Calculated properties

* epsilon-ditungsten carbide: PBEsol G 180 GPa, Young's modulus E 462 GPa [experiment: Young's modulus 444 GPa (polycrystal, extrapolated to zero porosity from the density dependence)]
* tetragonal Hg$_2$GeTe$_4$ (space group I-42m): r2SCAN+rVV10 G 12 GPa, Young's modulus E 32 GPa
* monoclinic RuGa$_{15}$Si$_8$Te$_8$ (space group C2): r2SCAN+rVV10 G 33 GPa, Young's modulus E 83 GPa
* Fe3GaAl2 (space group Pmmm): r2SCAN G 83 GPa, Young's modulus E 208 GPa